Calculated properties

We ran LAK on cubic zirconium monophosphide (ZrP) (Fm-3m) (at 5 gigapascals) and found that its electronic DOS in a window of about ±0.2 eV centered on the Fermi energy is 0.436 states/eV per atom and its Fermi velocity averaged over the Fermi surface is 8.403 10⁵ m/s.

We ran PBE0@PBE on orthorhombic TlTaS3 (Pnma) (+1.5% uniaxial deformation along [100]) and found that its theoretical direct band gap is 1.987 eV. In the lab, unstrained TlTaS3 (Pnma) shows an optical gap of 0.78 eV (at an unstated temperature).